rhombohedral In8Y3Ca in R3m, rhombohedral was studied in GGA-PBEsol, where its volume equals 24.7 Å³ per atom.
Cd3Al2S5Se in R3 was studied in r²SCAN, where its volume equals 24.9 Å³ per atom.
rhombohedral HfLa2SrO6 in R-3, rhombohedral was studied in SevenNet-l3i5 (machine-learned potential), where its volume equals 16.3 Å³ per atom.
Within r²SCAN, orthorhombic GaAl2Pd3Zr3 in Amm2, orthorhombic is found to have a volume of 17.6 Å³ per atom.
hexagonal AlTi4SiC2 in P-6m2, hexagonal was studied in GGA-PBEsol, where its volume equals 13.1 Å³ per atom.
Sn3SSeTe in C2 (C2 order with 71% unlike pairs) was studied in optB88-vdW, where its volume equals 30.5 Å³ per atom.
Within r²SCAN, MnAl in P4/mmm (-1.5% uniaxial strain along [001]) is found to have a volume of 13.3 Å³ per atom.
rhombohedral AlB4N3As2 in R3m, rhombohedral was studied in SCAN+rVV10, where its volume equals 10.0 Å³ per atom.
monoclinic PtS2F2 in C2/m, monoclinic (at 1.5 GPa) was studied in optB88-vdW, where its volume equals 18.1 Å³ per atom.
tetragonal TaZr4N4 in I4/m, tetragonal (+3% biaxial strain in the (001) plane) was studied in PET-OMat-S (machine-learned potential), where its volume equals 13.6 Å³ per atom.
tetragonal Ni3Fe in I4/mmm, tetragonal was studied in r²SCAN, where its volume equals 10.8 Å³ per atom. Experimentally, Ni3Fe (Pm-3m) has a volume of 11.14 Å³/atom (diffraction).
Within LAK, trigonal Al2Ti6O in P-3m1, trigonal is found to have a volume of 15.4 Å³ per atom.
Within CHGNet 0.3.0+D3(BJ) (machine-learned potential), tetragonal Cd2SeTe in P-4m2, tetragonal (+3% uniaxial strain along [100]) is found to have a volume of 31.6 Å³ per atom.
trigonal ZrTi2SeTe5 in P3m1, trigonal was studied in r2SCAN+D3(BJ), where its volume equals 27.3 Å³ per atom.
BaNiPdP4 in I-4m2 (-1.5% uniaxial strain along [100]) was studied in GGA-PBEsol, where its volume equals 18.2 Å³ per atom.
Within HSE06+D3(BJ), trigonal Mo2TiS8 in P-3m1, trigonal (at 3 GPa) (remark: doubtful: the cell's symmetry or starting geometry may have kept it from a lower structure) is found to have a volume of 18.5 Å³ per atom.
Within PET-OMat-S (machine-learned potential), CsHgInCl6 in P312 is found to have a volume of 35.8 Å³ per atom.
monoclinic S in C2/c, monoclinic was studied in r2SCAN+D3(BJ), where its volume equals 24.5 Å³ per atom. In experiments on S (Fddd), the volume is 25.76 Å³/atom (298 K, diffraction).
tetragonal Ni7GeAs2 in I4/mmm, tetragonal was studied in MS-B86bl, where its volume equals 12.3 Å³ per atom.
ScIrCoGe in F-43m (at 20 GPa) was studied in GGA-PBEsol, where its volume equals 12.8 Å³ per atom.
trigonal Fe2SrBa3Se9 in P3m1, trigonal (at 3 GPa) was studied in r²SCAN (remark: not the ground state), where its volume equals 27.6 Å³ per atom.
Within HSE06, orthorhombic Al2CoPd6 in Fmmm, orthorhombic (remark: not the ground state) is found to have a volume of 14.4 Å³ per atom.
Within vdW-DF2, trigonal Au3IrKC6N6 in P312, trigonal is found to have a volume of 19.7 Å³ per atom.
Within GFN1-xTB (tight binding), ZrTi6C2N5 in Cm (-1% uniaxial strain along [010]) is found to have a volume of 9.5 Å³ per atom.
Within GGA-PBEsol, Mg2ZrHfN4 in P2/m is found to have a volume of 11.2 Å³ per atom.
Y2IrPd3 in R-3m was studied in HISS, where its volume equals 18.3 Å³ per atom.
CuAuSn in R-3m was studied in GGA-PBEsol, where its volume equals 18.7 Å³ per atom.
Within GGA-PBEsol, tetragonal Cd2Au2ScY in P4/mmm, tetragonal is found to have a volume of 20.3 Å³ per atom.
kesterite-type SnZnCu2S4 (+1.6% biaxial strain in the (110) plane) was studied in HSE06, where its volume equals 20.6 Å³ per atom. Experimentally, unstrained SnZnCu2S4 (I-4) has a volume of 20.02 Å³/atom (293 K, diffraction).
tetragonal Ir3TiY2 in P4/mmm, tetragonal was studied in LDA, where its volume equals 17.2 Å³ per atom.
Within PET-OMat-S (machine-learned potential), hexagonal SnNi3 in P6_3/mmc, hexagonal (at 4 GPa) is found to have a volume of 12.6 Å³ per atom. Experimentally, SnNi3 (P63/mmc) at ambient pressure has a volume of 12.89 Å³/atom (diffraction).
Within r²SCAN, tetragonal CuV in P4/mmm, tetragonal is found to have a volume of 12.3 Å³ per atom.